Calculated properties

Pt₆PbSb (space group P4/mmm, No. 123), uniaxially strained by -1.5% along [110] | PET-OMat-S (machine-learned potential) | mean atomic volume: 17 Å³/atom
La4AgAuCu2Se8 (space group P2), -1.5% uniaxial strain along [010] | DFT (PBEsol) | mean atomic volume: 23 Å³/atom
GaAl2BP4 (space group Pm) | MACE-MPA-0 (machine-learned potential) | mean atomic volume: 18 Å³/atom
tetragonal PbTiO₃ (space group P4mm, No. 99), uniaxially strained by +1.2% along [100] | PET-OMat-S (machine-learned potential) | mean atomic volume: 14 Å³/atom [expt.: unstrained PbTiO3 (P4mm): volume 12.62 Å³/atom (298 K, diffraction)]